DFT results

Ga2ZnSTe2Se in #1, (100) biaxial strain, ε = -0.8% | DFT-r2SCAN | static dielectric constant: 11
alpha-quartz GeO2 in P3121, -1.6% uniaxial strain along [1-100] | DFT-PBEsol | static dielectric constant: 6 [expt.: unstrained GeO2 (P42/mnm): static permittivity 14.5 (single crystal, in the basal plane, infrared reflectance)]
Rb2TiCl2Br4 in C2/m | DFT-r2SCAN | static dielectric constant: 10
TlTeS in #1, (001) biaxial strain, ε = +0.75% | DFT-PBEsol (remark: doubtful) | static dielectric constant: 57